Calculated properties

rutile SnO2 (space group P42/mnm) was studied in HSE06@PBE, where its computed E$_g$^dir equals 2.753 eV. In experiments on it, the band gap is 3.7 eV (rutile, 0 K).
The (001) surface of rock-salt YN (space group Fm-3m) (4.9 Å film) was studied in LDA, where its computed E$_g$^dir equals 0.551 eV. Measurements on bulk YN (Fm-3m) find a smallest direct gap of 1.45 eV (powder, optical absorption edge).
A neutral Nb vacancy (site 1 of 2) in Ta2Nb3N5 (space group P-6m2) (40-atom cell) was studied in r2SCAN, where its mean density of states in a window of roughly ±0.4 eV centred on E$_F$ equals 0.199 states/eV per atom.
Within rVV10, a neutral sulfur monovacancy (V$_{S}$) (site 3 of 4) in MoSTe (space group No. 156) (36-atom cell) is found to have an average outward movement of the atoms coordinating the defect site of 0.350 angstrom and a maximum host-atom displacement of 1.404 angstrom.
Within PET-MAD-S 1.6 (machine-learned potential), In$_3$AlGaN$_2$Sb$_3$(010) (space group No. 8) (6.0 Å film) is found to have a specific surface energy of 0.4 J/m2.
Within LDA, Hg$_4$Zn$_2$Se$_2$STe$_3$ (space group No. 6) (remark: doubtful: it includes the strain energy of another functional's geometry) is found to have a mixing enthalpy with respect to Pm Hg$_4$Zn$_2$Se$_3$Te$_3$ and Pm Hg$_4$Zn$_2$S$_3$Te$_3$ of -0.256 meV atom⁻¹.
A (010) thin film of PdIn$_2$ (about 7 Å thick ({100} on the underlying tetragonal axes), with Sn for the outermost In) was studied in WC (remark: doubtful), where its mean density of states in a window of roughly ±0.2 eV centred on E$_F$ equals 0.487 states/eV per atom.
Within HSE06@PBE, a sheet of δ-GaSe (space group P63mc) (1 layer) is found to have a computed band gap of 2.8 eV. Measurements on GaSe (P63mc) find a band gap of 3.5 eV (film, 1 layer, 77 K, scanning tunnelling spectroscopy).
cadmium stannate(010) (space group No. 55) (14.9 Å film) was studied in HSE06@PBE, where its computed band gap equals 1.9 eV.
zincblende aluminum arsenide(110) (4.1 Å film) was studied in PBEsol+D3, where its VBM depth below vacuum equals 5.5 eV. As measured, AlAs (F-43m) has an ionisation energy of 6 eV.
Within PBE0@PBE, BaBi$_2$Cl$_8$ (space group No. 12) is found to have a computed band gap of 4.7 eV.
MnNiAlSi(110) (space group No. 216) (6.0 Å film) was studied in PBE (remark: doubtful), where its workfunction equals 4.7 eV.